Simulation summary

Task: estimate the r²SCAN result for Sr$_{2}$ZnSn$_{2}$OS$_{6}$ (P-42$_{1}$m, tetragonal).
Answer: cell volume per atom 25.0 Å³/atom

In experiments on Zr2Ni (I4/mcm), the bulk modulus is 119 GPa (CuAl2 type (C16), extrapolated to 0 K).
Q: What does LAK give for C16 Zr$_{2}$Ni (I4/mcm, tetragonal)?
A: The bulk modulus is 112 GPa.

Experiment gives Y2Ti2O7 (Fd-3m) a C44 of 97.18 GPa (single crystal, resonant ultrasound spectroscopy).
Task: estimate the vdW-DF2 result for pyrochlore yttrium dititanate (Fd-3m, cubic).
Answer: elastic tensor component C$_{33}$ 318 GPa, elastic tensor component C$_{44}$ 88.9 GPa and elastic tensor component C$_{66}$ 88.9 GPa

As measured, ZnIn2Te4 (I-4) has a smallest direct gap of 1.87 eV (reflectivity).
Q: What does r2SCAN with spin-orbit coupling give for defect chalcopyrite zinc indium telluride (r2SCAN+rVV10 optimized structure)?
A: The calculated smallest direct gap is 1.13 eV.

Experiment gives Be2B (Fm-3m) a formation enthalpy of -16.7 kcal/mol (298 K).
Task: estimate the r2SCAN0 result for antifluorite diberyllium boride (Fm-3m, cubic).
Answer: formation enthalpy 0.12 eV per atom

Q: What does r2SCAN+rVV10 give for Fe$_{7}$C$_{3}$ (Pnma, orthorhombic)?
A: The atomization energy per atom is 5.60 eV per atom.

Q: What does G₀W₀@HSE06 give for BaLa2In2Se7 (Pbam) (on the r2SCAN+rVV10 structure)?
A: The calculated band gap is 1.92 eV.

Q: What does MS2 give for PrB$_{6}$ (praseodymium hexaboride) (Pm-3m, cubic)?
A: The formation enthalpy is -0.49 eV per atom.